According to PBE, a sheet of Sb2Se2Te (+4.5% biaxial strain in its plane) (remark: doubtful) has a CBM depth below vacuum of 4.97 eV. According to vdW-DF-C09, L10 PtPd (space group P4/mmm) (-1.5% biaxial strain in the (001) plane, other dimensions held) (remark: without LO-TO splitting) has an ω_max(Γ) of 237 1/cm. According to optB86b-vdW, K2NiF4-type VSr₂O₄ ((110) in-plane biaxial strain of +1.5%) has a DOS within ~0.2 eV of EF of 0.323 states/eV per atom, a spin polarisation near the Fermi level of 82.90 % and a largest local spin magnetic moment μ_spin of 0.761 Bohr magnetons. At the PBE level, Sn₂Ge₇Si (space group R3m) shows an a-axis length of 4.184 Å, a c of 51.22 Å, a volumetric mass density of 4.965 g cm⁻³ and an average nearest-neighbor distance ⟨dNN⟩ of 2.507 Å. According to PBEsol+D3, a sheet of Al₄TeSe₂S (in-plane uniaxial ε = +1%, ⊥ shortest lattice translation) has a directionally averaged hole effective mass (harmonic mean) of 0.230 mₑ, an E_strained − E_unstrained of 0.539 meV/atom and a uniaxial membrane stress (negative in compression) of 0.657 N/m. According to PBE, TiLi₂O₃ (space group C2/c) ((001) in-plane biaxial strain of -0.8%) has a mean atomic volume of 8.7 Å^3/atom. At the PET-OMAD-S (machine-learned potential) level, Sn₂Si₄C₅Ge (space group Cm) shows a mean atomic volume of 13.6 Å^3/atom. At the PBE+U level, Cr₆GdGe₆ (space group P6/mmm) shows a formation energy per atom of -0.17 eV atom⁻¹. According to PBE, RuMoN₂ (space group P-3m1) (remark: doubtful: the cells may differ in a second way, such as a distortion that only some of them made, so their differences needn't come from the stated change) has a mean atomic volume of 10.0 Å^3/atom. According to PBE, Co4InGa (space group P-6m2) (remark: doubtful: it includes the strain energy of another functional's geometry) has a formation energy per atom of 0.23 eV atom⁻¹. At the LDA level, Zn6Te5S (space group P31m) shows a calculated energy band gap of 0.88 eV. According to rev-vdW-DF2, CuO (space group P4/nmm) has a mean atomic volume of 11.8 Å^3/atom. When CuO (C2/c) is measured, the volume is 10.13 Å³/atom (diffraction).